First-principles data

formula	symmetry	case	functional	remark	result	experimental value
monoclinic C1 Ge2 Si13	Cm, no. 8	neutral Si vacancy (site 10 of 13), 32-atom supercell	HISS	doubtful: a label or description may not fit the structure that was computed	density of states within about 0.4 eV of the Fermi level 0.131 states/eV per atom	-
hexagonal Al3 Rh1 Sc3 Si2	P-62m, no. 189	(10-10) face, thickness t = 11.4 Å	HSE06	-	theoretical band gap 0.00 eV	-
orthorhombic Br2 Cl2 Fr3 K1	Cmmm, no. 65	-	HSE06	-	bulk modulus 12 GPa	-
Ba2PdAg3Bi4	P-4m2	Mg substituting for Ag (4-fold site), 16.7% Mg	PBEsol	doubtful	density of states within about 0.4 eV of the Fermi level 0.346 states/eV per atom	-
hexagonal La1 Si1 Zn1	P63/mmc, no. 194	Ge substituting for Si, sublattice concentration 1/12	vdW-DF3-opt2	doubtful: it includes the strain energy of another functional's geometry	substitution energy -0.21 eV	-
orthorhombic Hf2 O8 Ti1 V1	Pmmm, no. 47	neutral Hf vacancy (site 2 of 2), vs. pure elements, 36 atoms/cell	PBEsol	-	defect formation energy 10.70 eV	-
BaSr3SnS5	Cm	-	PBEsol	doubtful	mean electron mass 0.44 m_e	-
monoclinic In2 Sc3 Se6	C2/m, no. 12	(010) face, thickness t = 11.5 Å	HSEsol	-	work function 5.16 eV	-
rhombohedral Ca4 Ir1 O6	R-3c, no. 167	Cr substituting for Ir, sublattice concentration 1/4	HSE06	-	theoretical widest gap near the Fermi level 1.887 eV; theoretical gap between filled and empty levels 0.292 eV; net spin moment of the cell 7 μB; largest spin moment on one atom 2.809 μB	-
monoclinic Co3 Si4 Zr2	P21/c, no. 14	Ta substituting for Zr, sublattice concentration 1/8	HSE06	-	density of states within about 0.4 eV of the Fermi level 0.333 states/eV per atom	-
CdI2-type SiS2	P-3m1	sheet, 1 layer	HSE06+BSE	-	binding energy of the lowest direct exciton 0.879 eV; energy of the lowest bright exciton 2.394 eV	-
tetragonal Ge2 Hf1 Ta2 Zr1	I4mm, no. 107	W substituting for Ta, sublattice concentration 1/10	mBEEF	-	density of states within about 0.4 eV of the Fermi level 0.410 states/eV per atom	-
orthorhombic Cu2 Rb2 S1 Te1	Amm2, no. 38	As substituting for S, sublattice concentration 1/6	DD-r2SCANH	doubtful	theoretical widest gap near the Fermi level 2.179 eV	-
tetragonal Ru1 Ta8	I4/mmm, no. 139	(110) face, thickness t = 6.9 Å	r²SCAN	-	work function 4.91 eV	-
tetragonal Ba3 Cu2 O5 S2 Sc2	I4/mmm, no. 139	Cd substituting for Cu, sublattice concentration 1/4	r²SCAN	-	theoretical widest gap near the Fermi level 1.473 eV; theoretical gap between filled and empty levels 0.000 eV	undoped Ba3 Cu2 O5 S2 Sc2 (I4/mmm): band gap 3.27 eV (powder, diffuse reflectance)
In3Ga3PAs5	Cm	Al substituting for Ga (site 2 of 3), 1 in 9	LDA	doubtful: it includes the strain energy of another functional's geometry	substitution energy -0.36 eV	-